First-principles data

r²SCAN predicts that GaCdCuS$_{3}$ (Cm, #8) has a bulk modulus of 74 GPa.

r²SCAN predicts that La$_{3}$CS$_{2}$ (Fddd, #70) has a bulk modulus of 87 GPa.

r²SCAN gives Hf2TiN2 (Immm) a bulk modulus of 209 GPa.

r²SCAN predicts that perovskite SrHfS3 (Pnma) has a bulk modulus of 79 GPa.

r2SCAN+rVV10 gives In$_{2}$CaP$_{2}$ (P6$_{3}$/mmc, #194) a bulk modulus of 62 GPa.

r²SCAN predicts that Zr5Sn3C (P63/mcm) has a bulk modulus of 120 GPa.

r²SCAN predicts that Co$_{2}$FeGe$_{3}$ (Cmmm, #65) has a bulk modulus of 141 GPa.

r²SCAN predicts that CoTa$_{2}$Si$_{2}$ (C2/m, #12) has a bulk modulus of 230 GPa.

r2SCAN+rVV10 gives rock-salt tantalum(IV) carbide a bulk modulus of 346 GPa. Experimentally, it has a bulk modulus of 330 GPa (298 K, isothermal).

r²SCAN gives Al$_{2}$Ti$_{5}$C$_{3}$ MAX phase a bulk modulus of 159 GPa.

r²SCAN predicts that CdGa2SnAs4 (I-42m) has a bulk modulus of 63 GPa.

r²SCAN predicts that InZn$_{2}$SbO$_{6}$ (R3, #146) has a bulk modulus of 184 GPa.

r²SCAN gives chalcopyrite cadmium silicon diarsenide a bulk modulus of 68 GPa.

r²SCAN predicts that MoSc$_{5}$N$_{6}$ (C2/m, #12) has a bulk modulus of 222 GPa.

r²SCAN gives Fe$_{2}$Y$_{2}$C$_{3}$ (C2/m, #12) a bulk modulus of 132 GPa.

r2SCAN+rVV10 gives lithium azide (C2/m, #12) a bulk modulus of 43 GPa. In the lab, it shows a bulk modulus of 19.1 GPa (equation of state).

r²SCAN predicts that Au$_{3}$Y$_{2}$La (Cmmm, #65) has a bulk modulus of 85 GPa.

r²SCAN predicts that TaHfB$_{2}$ (Amm2, #38) has a bulk modulus of 245 GPa.

r²SCAN predicts that Rb$_{2}$Se$_{2}$O$_{7}$ (C2/c, #15) has a bulk modulus of 22 GPa.

r²SCAN predicts that barium zirconium borate (R$\bar{3}$, #148) has a bulk modulus of 97 GPa.

r²SCAN gives Sn$_{3}$GaHf$_{5}$ (P6$_{3}$/mcm, #193) a bulk modulus of 124 GPa.

r²SCAN gives Mg3ZnTe4 (P-43m) a bulk modulus of 40 GPa.

r²SCAN predicts that Y4HfN5 (C2/m) has a bulk modulus of 187 GPa.

r²SCAN gives TaBaO$_{3}$ (Pm$\bar{3}$m, #221) a bulk modulus of 196 GPa.